{"compound": "BaCrSeO6", "space_group": "C2", "system": "V_O^0 defect (site 3 of 3), 27-atom supercell", "method": "TPSSh", "calculated widest gap near the Fermi level [eV]": 1.523, "calculated gap between filled and empty levels [eV]": 1.523, "net spin moment of the cell [μB]": 4, "largest spin moment on one atom [μB]": 1.923}
{"compound": "Sr2GeTe4", "space_group": "Ama2", "system": "V_Te^0 defect (site 1 of 3), 28-atom supercell", "method": "r2SCAN", "calculated widest gap near the Fermi level [eV]": 0.779, "calculated gap between filled and empty levels [eV]": 0.779}
{"compound": "cubic ZrV2O7", "space_group": "Pa-3", "system": "In_Zr defect, substitution level 1/4", "method": "TASK", "calculated widest gap near the Fermi level [eV]": 3.340, "calculated gap between filled and empty levels [eV]": 0.000, "experiment": "undoped ZrV2O7 (Pa-3): optical gap = 2.05 eV (ceramic, 298 K, UV-vis absorption)"}
{"compound": "AgHg2BSe4", "space_group": "I-4", "system": "K_Ag defect, substitution level 1/4", "method": "HSE06", "calculated widest gap near the Fermi level [eV]": 0.641, "calculated gap between filled and empty levels [eV]": 0.641}
{"compound": "InAl4PAs4", "space_group": "Imm2", "system": "Ga_Al defect (site 2 of 4), substitution level 1/20", "method": "DSH", "calculated widest gap near the Fermi level [eV]": 2.258, "calculated gap between filled and empty levels [eV]": 2.258}
{"compound": "H6AsNO4", "space_group": "I-42d", "system": "W_As defect, substitution level 1/4", "method": "PBEsol", "remark": "doubtful: it relaxed to a cell whose proportions differ from the given one's by over 8%", "calculated widest gap near the Fermi level [eV]": 3.171, "calculated gap between filled and empty levels [eV]": 0.078}
{"compound": "BiInO3", "space_group": "Pnma", "method": "B1WC", "calculated widest gap near the Fermi level [eV]": 3.617, "calculated gap between filled and empty levels [eV]": 3.617}
{"compound": "rutile GeO2", "space_group": "P42/mnm", "method": "r2SCAN0", "calculated widest gap near the Fermi level [eV]": 4.984, "calculated gap between filled and empty levels [eV]": 4.984, "experiment": "optical gap = 5.35 eV (rutile, direct-allowed transition)"}
{"compound": "MgZrTa2O8", "space_group": "P2", "system": "V_Ta^0 defect (site 1 of 2), 24-atom supercell", "method": "AK13", "calculated widest gap near the Fermi level [eV]": 1.940, "calculated gap between filled and empty levels [eV]": 0.000}
{"compound": "LiLa2FeO6", "space_group": "R-3", "system": "Au_Li defect, substitution level 1/4", "method": "HSE06", "remark": "not the ground state; doubtful", "calculated widest gap near the Fermi level [eV]": 1.781}
{"compound": "CsNaTlBi", "space_group": "R3m", "method": "DD-r2SCANH", "calculated widest gap near the Fermi level [eV]": 1.063, "calculated gap between filled and empty levels [eV]": 1.063}
{"compound": "Ba2Cd2As3", "space_group": "C2/m", "method": "r2SCAN+D4", "calculated widest gap near the Fermi level [eV]": 0.353, "calculated gap between filled and empty levels [eV]": 0.353}
{"compound": "Sr3CoC3N3", "space_group": "P63/m", "system": "Fe_Co defect, substitution level 1/4", "method": "LDA", "calculated widest gap near the Fermi level [eV]": 1.058, "calculated gap between filled and empty levels [eV]": 0.000}
{"compound": "InAlP2", "space_group": "Pmm2", "method": "RS-DDH", "calculated widest gap near the Fermi level [eV]": 2.164, "calculated gap between filled and empty levels [eV]": 2.164, "experiment": "Al0.5In0.5P (alloy, F-43m): smallest direct gap = 2.69 eV (film, 5 K)"}
{"compound": "Cs6Na2Pb7Sb", "space_group": "P1", "system": "dopants far apart", "method": "r2SCAN", "calculated widest gap near the Fermi level [eV]": 0.301, "calculated gap between filled and empty levels [eV]": 0.000}
{"compound": "In5GaAl2As8", "space_group": "Pm", "system": "neutral In vacancy (site 1 of 5), 32-atom cell", "method": "HSE06", "remark": "doubtful: the run may have ended in a false, metastable or unconverged electronic or spin state", "calculated widest gap near the Fermi level [eV]": 0.665, "calculated gap between filled and empty levels [eV]": 0.000}
{"compound": "HfSn4Se10", "space_group": "P-3m1", "method": "HSE06+D3(BJ)", "calculated widest gap near the Fermi level [eV]": 1.226, "calculated gap between filled and empty levels [eV]": 1.226}
{"compound": "Mg2SiO4", "space_group": "P-3m1", "system": "Ge substituting for Mg (site 2 of 2), 1 in 12", "method": "PBEsol", "calculated widest gap near the Fermi level [eV]": 3.078, "calculated gap between filled and empty levels [eV]": 3.078, "experiment": "undoped Mg2SiO4 (forsterite, Pnma): band gap = 8.7 eV (300 K, normal-incidence specular reflectance)"}
{"compound": "Ga6AlP5As2", "space_group": "Cm", "system": "V_As^0 defect (site 2 of 2), 42-atom supercell", "method": "r2SCAN", "calculated widest gap near the Fermi level [eV]": 0.787, "calculated gap between filled and empty levels [eV]": 0.291}
{"compound": "TlMnSbI6", "space_group": "P312", "system": "V_I^0 defect, 27-atom supercell", "method": "r2SCAN+rVV10", "remark": "doubtful: the moment doesn't fit the electron count, so bands are partly filled on this k-mesh", "calculated widest gap near the Fermi level [eV]": 0.729, "calculated gap between filled and empty levels [eV]": 0.000}
{"compound": "ZnGa2O4", "space_group": "Imma", "system": "V_Ga^0 defect (4-fold site), 28-atom supercell", "method": "DD-RSH-CAM", "remark": "doubtful: the run may have ended in a false, metastable or unconverged electronic or spin state", "calculated widest gap near the Fermi level [eV]": 1.989, "calculated gap between filled and empty levels [eV]": 0.000, "largest spin moment on one atom [μB]": 0.775}
{"compound": "RbMgCrF6", "space_group": "P312", "system": "Mn_Cr defect, substitution level 1/6", "method": "PBEsol", "calculated widest gap near the Fermi level [eV]": 1.114, "calculated gap between filled and empty levels [eV]": 0.442}
{"compound": "K2SrCr2O8", "space_group": "R-3m", "system": "neutral Sr-on-K antisite, 26-atom cell", "method": "PBEsol", "remark": "doubtful: the cell's symmetry or starting geometry may have kept it from a lower structure", "calculated widest gap near the Fermi level [eV]": 2.638, "calculated gap between filled and empty levels [eV]": 0.000}
{"compound": "Pb2FeTaO6", "space_group": "Amm2", "method": "HSE06", "remark": "not the ground state", "calculated widest gap near the Fermi level [eV]": 2.208, "calculated gap between filled and empty levels [eV]": 2.208, "largest spin moment on one atom [μB]": 4.124, "experiment": "Pb2FeTaO6 (alloy, R3m): ordered moment = 3.08 μB (for Fe, 10 K, neutron powder diffraction)"}
{"compound": "K5SrNa2Ag4As4", "space_group": "P1", "system": "far pair", "method": "vdW-DF-C09", "calculated widest gap near the Fermi level [eV]": 0.824, "calculated gap between filled and empty levels [eV]": 0.000}
{"compound": "SnSiGe2", "space_group": "Pmc21", "system": "Si_Ge^0 defect (site 2 of 2), 32-atom supercell", "method": "HSE06", "calculated widest gap near the Fermi level [eV]": 0.375, "calculated gap between filled and empty levels [eV]": 0.375}
{"compound": "BaCaCdAs2", "space_group": "Cmc21", "system": "K_Ba defect, substitution level 1/6", "method": "r2SCAN", "calculated widest gap near the Fermi level [eV]": 1.151, "calculated gap between filled and empty levels [eV]": 0.000}
{"compound": "β-Al2TiO5", "space_group": "Cmcm", "system": "S substituting for O (next to 2 Al and 1 Ti), 1 in 30", "method": "TASK", "calculated widest gap near the Fermi level [eV]": 3.251, "calculated gap between filled and empty levels [eV]": 3.251}
{"compound": "In8Se7S", "space_group": "P3m1", "system": "S_Se^0 defect (site 7 of 7), 48-atom supercell", "method": "HSE06+D3(BJ)", "calculated widest gap near the Fermi level [eV]": 1.185, "calculated gap between filled and empty levels [eV]": 1.185}
{"compound": "K3NaZn2Sn2", "space_group": "Pm", "method": "HSE06", "calculated widest gap near the Fermi level [eV]": 0.459, "calculated gap between filled and empty levels [eV]": 0.459}
{"compound": "BaW2O6", "space_group": "C2/m", "method": "HSE06", "calculated widest gap near the Fermi level [eV]": 2.503, "calculated gap between filled and empty levels [eV]": 2.503}
{"compound": "BaAs2", "space_group": "Pc", "system": "Sb_As defect (site 4 of 6), substitution level 1/24", "method": "BEEF-vdW", "calculated widest gap near the Fermi level [eV]": 0.443, "calculated gap between filled and empty levels [eV]": 0.443}